formula, symmetry, system, method, result, measured
tetragonal YC₂, I4/mmm, compare: mixture, LDA, LDA equilibrium volume 13.13 A^3/atom; E_form calculated within the LDA -0.224 eV/atom, "volume = 13.95 Å³/atom (diffraction), formation enthalpy = -27 kcal/mol (298 K)"
Fe₇Ni₈Ge₈, F4̄3m, compare: mixture, LDA, LDA equilibrium volume 13.60 A^3/atom; E_form calculated within the LDA 0.036 eV/atom; largest magnetic moment on any atom from DFT-LDA 2.62 μB, -